Calculated properties

delta-WN [P-6m2]; PBE; V/N: 10 A^3/atom; vs experiment: volume 10.23 Å³/atom (diffraction)
ZrTi3Si3Ge [Pm], -1.5% biaxial strain in the (001) plane; PET-OMat-S (machine-learned potential); V/N: 16 A^3/atom
Al5BN6 [#146], -1.2% uniaxial strain along [0001]; PBEsol; V/N: 10 A^3/atom
WZ gallium arsenide, -1.5% biaxial strain in the (0001) plane; PBEsol; V/N: 22 A^3/atom; vs experiment: unstrained GaAs (F-43m): volume 22.59 Å³/atom (diffraction)
WMoO6 [#4], -1% biaxial strain in the (001) plane; SevenNet-0 (machine-learned potential); V/N: 14 A^3/atom
rhombohedral graphite (C) [R-3m], -2% biaxial strain in the (0001) plane; LDA; V/N: 8 A^3/atom; vs experiment: unstrained C (R-3m): volume 8.74 Å³/atom (diffraction)
CdHg2Zn3O6 [Cm], +3% biaxial strain in the (100) plane; LDA; V/N: 14 A^3/atom
In5PAs4 [#82]; MACE-MPA-0 (machine-learned potential); V/N: 29 A^3/atom
MnCoSn2 [#225], -2.4% biaxial strain in the (111) plane; PBEsol (remark: not the ground state); V/N: 15 A^3/atom
cubic perovskite lead metastannate; PBEsol; V/N: 14 A^3/atom; vs experiment: PbSnO3 (Fd-3m): volume 15.39 Å³/atom (diffraction)
SbNb2AsO10 [Pm], +2.4% biaxial strain in the (001) plane; r2SCAN; V/N: 13 A^3/atom
InGaAlN3 [#156]; PBE; V/N: 13 A^3/atom
Bi3SbTe6 [#160], -1.6% biaxial strain in the (0001) plane; SevenNet-0+D3(BJ) (machine-learned potential); V/N: 33 A^3/atom
ThLa [#221]; r2SCAN; V/N: 34 A^3/atom
CaSn2ZnS4 [#99]; rev-vdW-DF2; V/N: 23 A^3/atom
SnGe2SeTe2 [#164]; LDA; V/N: 25 A^3/atom
cobalt digermanide (CoGe2) [#64]; PBEsol; V/N: 14 A^3/atom
LiHfZr2 [#25], at 4.5 GPa; PBEsol; V/N: 20 A^3/atom
hexagonal Rb3Sb [P63/mmc]; r2SCAN; V/N: 49 A^3/atom
LaAl3C3 [#194], at 6 GPa; PBEsol; V/N: 13 A^3/atom
HfTiN [Pmn21], -1.2% biaxial strain in the (010) plane; PBEsol; V/N: 13 A^3/atom
CdZn3 [#25]; PBE; V/N: 17 A^3/atom
galena (PbS) [Fm-3m], +2.25% biaxial strain in the (001) plane; MACE-MPA-0 (machine-learned potential); V/N: 28 A^3/atom; vs experiment: unstrained PbS (Fm-3m): volume 25.86 Å³/atom (120 K, diffraction)
B1 aluminum nitride; rSCAN; V/N: 8 A^3/atom; vs experiment: AlN (P63mc): volume 10.43 Å³/atom (diffraction)